Simulation summary

Calculations on TiGeO4 in Cmmm, #65 with PBEsol yield a computed band gap E_g of 1.13 eV.
Calculations on ScGe2SbSe5 in P3m1, #156 with PBE0 yield a computed smallest direct gap of 1.622 eV.
Calculations on PtFe in Pm-3m, #221 (lattice fixed to that of CoFe) with RPBE+SOC yield a magnetization M of 1.44 μB/atom. Experiment gives unstrained PtFe (P4/mmm) a saturation moment per atom of 1.7 μB (magnetization).
Calculations on CrSi2 in P6422 (-1.5% biaxial strain in the (0001) plane) with LDA yield an energy relative to the unstrained structure of 7.683 meV atom⁻¹ and a mean biaxial stress (tension positive) of -7.539 GPa.
Calculations on KTaO3 in Pm-3m (-1.2% biaxial strain in the (001) plane) with PET-OMat-S (machine-learned potential) yield an energy relative to the unstrained structure of 5.532 meV atom⁻¹ and a mean biaxial stress (tension positive) of -5.848 GPa.
With PBE, we obtain for Y2Sc4AlN7 in Imm2, #44 (+1% [100] uniaxial strain) a volume of 12.2 A^3/atom.
With PBE0@PBE, we obtain for Li5HfP3 in C2/c, #15 (-2.4% (001) biaxial strain, out-of-plane dimension fixed) a computed band gap E_g of 2.32 eV.
With rev-vdW-DF2, we obtain for FeSe in Cmme (+2.4% biaxial strain in the (001) plane) a unit-cell parameter a of 5.208 Å, a lattice constant b of 5.304 Å, a unit-cell edge length c of 5.444 Å, a density of 5.955 g/cc, a ⟨d_NN⟩ of 2.338 Å and a shortest bond length from Se to its first coordination sphere of 2.338 Å. When FeSe (Cmme) is measured, a = 5.309, b = 5.331, c = 5.487 Å (50 K, neutron powder diffraction, on the paper's own axes). When unstrained FeSe (P4/nmm) is measured, the density is 6.7 g/cm³ (300 K).
Calculations on phase V sodium sulfate with r2SCAN (remark: doubtful: it includes the strain energy of another functional's geometry) yield a formation energy from the elements of -2.01 eV per atom. Measurements on Na2SO4 (Fddd) find a formation enthalpy of -1384.5 kJ/mol, or -2.0499 eV/atom (298 K).
Calculations on ordered HgSe0.5Te0.5 in R3m, #160 (+1% [0001] uniaxial strain) with PBE+D3 yield a computed band gap E_g of 0.00 eV.
With PBEsol, we obtain for Sc3AlN4 in Pm an electron effective mass m* of 0.51 m₀.
With MACE-MPA-0 (machine-learned potential), we obtain for antiperovskite Ca3PbO an arithmetic mean of the Voigt and Reuss shear moduli of 40.09 GPa, an E_VRH of 96.23 GPa, a single-crystal elastic constant C11 of 94.76 GPa, a single-crystal elastic constant C12 of 32.85 GPa and a single-crystal elastic constant C44 of 47.67 GPa.
Calculations on PdNiSi2 in Pmn21, #31 with PBEsol yield a volume of 13.3 A^3/atom.
With PET-OMAD-S (machine-learned potential), we obtain for half-Heusler YNiBi in F-43m (remark: without LO-TO splitting) a highest phonon wavenumber at q = 0 (without LO–TO splitting) of 186 cm⁻¹.
With PBE, we obtain for ferroelectric lithium niobate (sheared by +2.25% between the [1-100] and [0001] axes) an energy relative to the unstrained structure of 0.797 meV atom⁻¹, a τ_shear of 1.046 GPa and a hole effective mass m_h* harmonically averaged over directions of 2.323 m₀.
With GW (G₀W₀@PBE), we obtain for sodium yttrium fluoride in R-3m, #166 (+1.5% axial strain along [0001] at fixed cross-section) a computed smallest direct gap of 10.14 eV.